HSE06 run on TlLuO3 (P63cm, hexagonal) finished: magnetization M = 0.00 μB/atom
HSE06 run on BaTi2Nb2O6 (P4/mmm) finished: magnetization M = 0.00 μB/atom
r2SCAN run on La3BiO6 (C2/m, monoclinic) finished: magnetization M = 0.00 μB/atom
r2SCAN+rVV10 run on calciotantite (CaTa4O11) finished: magnetization M = 0.00 μB/atom
r2SCAN run on Pt2ZrIn (Fm-3m, cubic) finished: magnetization M = 0.00 μB/atom
r2SCAN run on Re17Fe12 (I-43m) (remark: the magnetic order is undecided) finished: magnetization M = 1.06 μB/atom
r2SCAN run on Lu6PtBi2 (P-62m, hexagonal) finished: magnetization M = 0.40 μB/atom
r2SCAN+U+rVV10 run on CuMnCl3 (C2/m, monoclinic) finished: magnetization M = 0.00 μB/atom
HSE06 run on Hg2TiO4 (P4322) finished: magnetization M = 0.00 μB/atom
r2SCAN run on La2Pt3Ge (R-3m) finished: magnetization M = 0.00 μB/atom
r2SCAN+rVV10 run on In4Se3S2 (C2/m) finished: magnetization M = 0.00 μB/atom
r2SCAN run on VMnCoGa (F-43m, cubic) finished: magnetization M = 0.00 μB/atom [measured: VMnCoGa (alloy, Fm-3m): saturation moment per atom 0.0925 μB (5 K, magnetization)]